crystal	space group	case	method	cell volume per atom [A^3/atom]	expt.
CrMoN2	P4/mmm	at 9 GPa	SevenNet-0 (machine-learned potential)	10	-
wurtzite-stannite HgCu2GeS4	Pmn21	+2.25% biaxial strain in the (010) plane	DFT-HSE06	21	unstrained HgCu2GeS4 (I-42m): volume = 19.84 Å³/atom (diffraction)
Sn4Au4LaSr	P4mm	-	DFT-r2SCAN	25	-
VSn4S6Se4	P3m1	-	rVV10	24	-